Calculated properties

KFeSe₂ (space group C2/c, no. 15) (biaxially strained by +0.75% in the (001) plane) was studied in DFT (PBEsol), where its volume per atom equals 26.0 Å3/atom.
Within MS0, LaPt4In (space group Cmmm) is found to have a R(589 nm) of 61.53 %, a real refractive index (589 nm) of 2.761, an optical constant k at λ = 589 nm of 3.816, a real refractive index (193 nm) of 1.535 and an optical constant k at λ = 193 nm of 1.530.
C₆F₄I₂ (space group P2₁/c, no. 14) (biaxially strained by -1% in the (001) plane) was studied in HSE06+D3, where its volume per atom equals 18.6 Å3/atom. In the lab, unstrained C6F4I2 (P21/c) shows a volume of 17.39 Å³/atom (180 K, diffraction).
Within MACE-MPA-0 (machine-learned potential), Nb3Co4Ge2Si2 (space group Immm) is found to have a formation energy from the elements of -0.52 eV per atom.
Within HSE06 hybrid DFT, Sn₃PbO₈ (space group Pm, no. 6) (biaxially strained by -1% in the (001) plane) is found to have a calculated bandgap energy of 1.89 eV.
Ta₆CN₅ (space group Amm2, no. 38) was studied in DFT (PBEsol), where its average DOS within approximately ±0.4 eV of the Fermi level equals 0.126 states/eV per atom.
Sb₃Al₅N₇P (space group P3m1, no. 156) was studied in DFT (PBEsol), where its volume per atom equals 13.8 Å3/atom.
Within HSE06 hybrid DFT, bcc In is found to have a calculated bandgap energy of 0.00 eV. Measurements on In (I4/mmm) find a band gap of 0 eV (a metal, no gap).
Within MACE-MPA-0 (machine-learned potential), TaPdAg (space group I4mm, no. 107) (remark: without LO-TO splitting) is found to have a highest-frequency Γ mode without LO–TO splitting of 187 cm-1.
CaIn₂SiO₆ (space group Cc, no. 9) (biaxially strained by -1.2% in the (001) plane) was studied in PET-OMAD-S (machine-learned potential), where its energy relative to the unstrained structure equals 2.026 meV per atom and its mean biaxial stress (tension positive) equals -2.128 GPa.
Within HSE12, Sc₄RhCo₂Hg (space group R3̄m, no. 166) (+2.4% equibiaxial strain in (0001), other strain components zero) is found to have an average DOS within approximately ±0.2 eV of the Fermi level of 0.284 states/eV per atom, a spin polarization ratio near the Fermi energy of 23.50 % and a largest local magnetic moment (spin contribution) of 1.901 Bohr magnetons.
Within DFT (PBEsol), Nb₃MoN₄ (space group P6̄m2, no. 187) (biaxially strained by +1.5% in the (0001) plane) is found to have a volume per atom of 10.5 Å3/atom.
UNi₂Al₃ (space group P6/mmm, no. 191) was studied in DFT (PBEsol) (remark: not the ground state; without LO-TO splitting), where its highest-frequency Γ mode without LO–TO splitting equals 534 cm-1.
Within PET-OMat-S (machine-learned potential), Ag₉InSn₂ (space group P6̄m2, no. 187) (biaxially strained by +3% in the (0001) plane) is found to have a volume per atom of 20.4 Å3/atom.
Within DFT (PBEsol), V3WS6 (space group R3) (on the lattice of Nb3WS6) is found to have an average DOS within approximately ±0.2 eV of the Fermi level of 0.658 states/eV per atom, a spin polarization ratio near the Fermi energy of -1.47 % and a largest local magnetic moment (spin contribution) of 1.118 Bohr magnetons.
NbMo₅ (space group Cmmm, no. 65) was studied in PET-OMat-S (machine-learned potential), where its G_VRH equals 99.24 GPa, its Young's modulus (Voigt–Reuss–Hill average) equals 261.1 GPa, its VRH Poisson's ratio equals 0.315, its v_L (polycrystal) equals 6.125 km/s, its polycrystalline transverse sound velocity equals 3.181 km/s and its Θ_D (elastic) equals 419.2 K.
Cu₃In₂ (space group Cmce, no. 64) was studied in r2SCAN meta-GGA, where its volume per atom equals 16.2 Å3/atom.
Within HSE06 hybrid DFT, a 2D slab of SnS₂ is found to have a calculated direct gap E_g,dir of 2.732 eV.
MgHg3SSe3 (space group P3m1) was studied in SG4, where its bulk modulus K equals 51 GPa.
Within r2SCAN meta-GGA, Rb2Al2Se3S (space group Pm) is found to have a formation energy from the elements of -1.37 eV per atom.
Pb₃ZnSTe₃ (space group R3m, no. 160) was studied in DFT-LDA, where its formation energy from the elements equals -0.25 eV per atom.
Ca₅Ga₄Sn (space group P4/mmm, no. 123) was studied in DFT (PBEsol), where its volume per atom equals 24.3 Å3/atom.
Within HSE06 hybrid DFT, Ag2Au6InSb (space group C2) is found to have a formation energy from the elements of -0.06 eV per atom.
Within HSE06 hybrid DFT, Mg₅Y (space group C2/m, no. 12) is found to have a calculated bandgap energy of 0.00 eV.